Simulation summary

Compound; Symmetry; Case; Method; Remark; Result; measured
SrAlGe; -; (11-20) thin film, about 11 Å thick (on the ordered crystal's own axes), with Zn for the outermost Al; r2SCAN meta-GGA; -; mean density of states in a window of roughly ±0.2 eV centred on EF 0.397 states/eV per atom; -
tungsten(IV) telluride (WTe₂); Pmn2₁, #31; freestanding sheet, 1 layer; r2SCAN+D3(BJ); -; enthalpy of formation -0.02 eV/atom; -
ordered Ta₀.₅Nb₀.₅N; Imm2, #44; (100) facet, 5.9 Å film; DFT (PBEsol); -; workfunction 4.26 eV; -
rock-salt PbSe; Fm-3m; -; DFT (PBE); -; cell length a 6.219 angstrom; a = 6.14 Å (powder, X-ray diffraction)
InGaSSe; R3m, #160; N substitutional on S (N_S) (next to 3 In), 1 in 8; SevenNet-l3i5 (machine-learned potential); doubtful: it includes the strain energy of another functional's geometry; substitutional energy 2.57 eV; -
thorium diantimonide (ThSb₂); Cmme, #67; As substitutional on Sb (As_Sb) (5-fold site), under +1.5% of biaxial strain in the (110) plane, 1 in 16; DFT (PBEsol); -; substitutional energy -0.27 eV; -
BiSbTe₃; R3m, #160; freestanding sheet, 1 layer; PBE+D3(BJ); -; theoretical direct band gap 1.041 eV; -
Zr3PtS4Te4; Pm; neutral Pt-on-Zr antisite (site 1 of 3), 24-atom cell, from the pure elements; r2SCAN+D3(BJ); -; defect formation enthalpy ΔHf 3.67 eV; -
Hf₄Se₃STe₄; -; freestanding sheet; rSCAN; -; IP 4.91 eV; -
TiSnO₄; Cmmm, #65; (010) facet, 10.1 Å film; DFT (PBE); -; EA 5.60 eV; -
Sn₃SSe₅; Cm, #8; freestanding sheet, 1 layer; rev-vdW-DF2; doubtful: it includes the strain energy of another functional's geometry; enthalpy of formation -0.30 eV/atom; -
AlInGa10Te10Se2; -; sheet; r2SCAN meta-GGA; doubtful; IP 5.47 eV; -
Ta3Sb; Pm-3n; -; SevenNet-0 (machine-learned potential); -; enthalpy of formation -0.11 eV/atom; -
beta-GaS; P63/mmc; -; PBE+D3(BJ); -; me* 0.58 mₑ; -
Hf₂N₂O; C2/c, #15; (001) facet, 9.6 Å film; r2SCAN meta-GGA; -; IP 2.67 eV; -
HfSnO₄; P2₁/c, #14; (010) facet, 4.8 Å film; DFT (PBEsol); -; γ_surf 1.34 J m-2; -
Ni2AuCuSn4; P2/m; -; DFT (PBE); -; mean density of states in a window of roughly ±0.4 eV centred on EF 0.426 states/eV per atom; -
Cd₂AsI; R3m, #160; (11-20) facet, 9.0 Å film; DFT (PBEsol); -; "mean nearest-neighbour distance 2.634 angstrom; extent of the slab's atomic coordinates along the surface normal 7.664 angstrom; minimum distance between any two atoms 2.516 angstrom"; -
ordered LiCl₀.₅I₀.₅; R-3m, #166; (11-20) facet, 4.0 Å film; RPBE; -; IP 6.18 eV; -
ordered AlP₀.₄As₀.₆; R3m, #160; neutral Al-on-P antisite (Al_P) (site 2 of 2), 70-atom cell, from the pure elements; r2SCAN meta-GGA; doubtful: it includes the strain energy of another functional's geometry; defect formation enthalpy ΔHf 4.41 eV; -
Pb₃S₂Se; P-3m1, #164; (10-10) facet, 11.0 Å film; TPSS; -; EA 3.94 eV; -
ordered MoS₁.₅Te₀.₅; P2₁/m, #11; freestanding sheet, 1 layer; HSE06 hybrid DFT; -; theoretical bandgap 2.06 eV; -
Al; Fm-3m; (001) surface, 4.0 Å film; DFT-LDA; doubtful: the k-mesh, or the interpolation on it, may be too coarse; mean density of states in a window of roughly ±0.2 eV centred on EF 0.427 states/eV per atom; -
SnGeO4; P2/c; Cl substituting for O (next to 1 Ge and 2 Sn), 1 in 16; r2SCAN meta-GGA; -; "cell length a 4.680 angstrom; unit-cell parameter b 5.685 angstrom; c-axis lattice parameter 5.075 angstrom; mean dopant–neighbour distance over the 3 closest atoms 2.364 angstrom; relative variation of the volume per atom 7.671 %"; -
orthorhombic NaTaO3; Pnma; (001) surface, 5.5 Å film; DFT (PBEsol); -; "mean nearest-neighbour distance 1.964 angstrom; extent of the slab's atomic coordinates along the surface normal 4.658 angstrom; minimum distance between any two atoms 1.810 angstrom"; -
Mo₄S₃Se₄Te; Pm, #6; neutral Mo vacancy (V_Mo) (next to 3 S, 2 Se and 1 Te), 24-atom cell; PBE+D3(BJ); -; "average displacement of first-nearest-neighbor atoms away from the defect site -0.002 angstrom; maximum displacement of a host atom from its unrelaxed position 0.666 angstrom"; -
AgInI₂; I4/mcm, #140; -; DFT (PBEsol); -; enthalpy of formation -0.46 eV/atom; -
HfZr₂TiS₆O₂; C2, #5; -; DFT (PBEsol); -; mean atomic volume 21.3 Å³ per atom; -
lanthanum yttriate (LaYO₃); P3m1, #156; -; DFT-LDA; -; mean atomic volume 14.3 Å³ per atom; -
PtAuMg6; P-6m2; -; PET-MAD-S 1.6 (machine-learned potential); -; bulk modulus B0 66 GPa; -
HfTiB4; P6/mmm; Ag substituting for Ti, 1 in 4; DFT (PBEsol); -; mean density of states in a window of roughly ±0.4 eV centred on EF 0.166 states/eV per atom; -
MgZn₂O₃; P3m1, #156; Cu substitutional on Mg (Cu_Mg) (site 2 of 2), 1 in 6; PBE+D3; -; "total spin moment ms of the cell 1 μB; max. atomic spin moment ms 0.745 μB"; -